How well do first-principles methods describe Cs2Ag2Ni(SCN)6·2H2O (P21/c)?

### Volume
| source | value | notes |
|---|---|---|
| r2SCAN+rVV10 | 17.46 Å³/atom | calculated |
| experiment | 18.75 Å³/atom | 293 K, diffraction |